Calculated properties

formula  space group  system  observed  method  result
SnGe3Se4  Pm  -  -  HSE03  theoretical bandgap energy 0.92 eV
ordered Ge0.125Si0.875C  #156  -  -  SevenNet-l3i5 (machine-learned potential)  Voigt–Reuss–Hill shear modulus 125.0 GPa; E_VRH 312.8 GPa; C11 393.6 GPa; C12 150.1 GPa; C13 87.27 GPa; C33 447.2 GPa
Cr2I2OSe  #25  -  -  r2SCAN+rVV10  net spin moment 1.00 μB per atom
ordered AlP0.875As0.125  #25  +2% uniaxial strain along [010]  -  GFN1-xTB (tight binding)  V/N 21.7 Å3/atom
SnPt2S6  -  sheet, on the lattice of SnPt2Se6  -  PBE  ionization potential 6.40 eV
CsCl-type InPd  -  -3% uniaxial strain along [110]  -  PBE  D(E) averaged from about 0.2 eV below to about 0.2 eV above EF 0.384 states/eV per atom; mean carrier speed at the Fermi energy 9.578 10⁵ m/s; E_strained − E_unstrained 4.233 meV atom⁻¹; uniaxial stress (tension positive) -2.205 GPa
CsCl-type LaAg  Pm-3m  -  C44 20.9 GPa (270 K, elastic constant measurement), Debye temperature 125 K (cubic, calorimetric)  PBEsol  C44 23.79 GPa; isotropic Poisson ratio (VRH) 0.383; longitudinal sound velocity vl (polycrystalline) 3.145 km/s; speed of sound (shear waves, polycrystal) 1.369 km/s; Debye temperature ΘD from the average sound velocity 154.6 K
HfN3NbZr  #156  -  -  PET-OMAD-S (machine-learned potential)  heat of formation -1.70 eV atom⁻¹
Fe4MnNi3Pt2  #6  -  -  MACE-MPA-0 (machine-learned potential)  minimum optical phonon frequency ω_min at the Γ point (imaginary modes negative) 77.69 cm-1
ordered Sn0.5Si0.5O2  #65  +0.5% uniaxial strain along [100]  -  r2SCAN  V/N 9.9 Å3/atom
CdTe  #180  -  -  PET-OMAD-S (machine-learned potential)  minimum optical phonon frequency ω_min at the Γ point (imaginary modes negative) 18.90 cm-1
O4SnZr  #5  -  -  r2SCAN  V/N 24.7 Å3/atom
GaO3Sc  #140  -  -  PBE  heat of formation -2.35 eV atom⁻¹
AlHf4N3  #194  +0.5% biaxial strain in the (0001) plane  -  PBEsol  D(E) averaged from about 0.4 eV below to about 0.4 eV above EF 0.223 states/eV per atom; E_strained − E_unstrained 0.784 meV atom⁻¹; average in-plane stress (tensile positive) 1.958 GPa
Cd3Mg3S5Se  #156  -  -  r2SCAN  theoretical density 3.655 g/cm^3; average distance from each atom to its closest neighbor 2.497 angstrom; cell length a 4.110 angstrom; unit-cell edge length c 20.17 angstrom; mean bond length between the Cd site and its 4 nearest neighbours 2.554 angstrom
AlAs5Ga2In2  #8  +1% uniaxial strain along [001]  -  MACE-MPA-0 (machine-learned potential)  E_strained − E_unstrained 0.306 meV atom⁻¹; uniaxial stress (tension positive) 0.398 GPa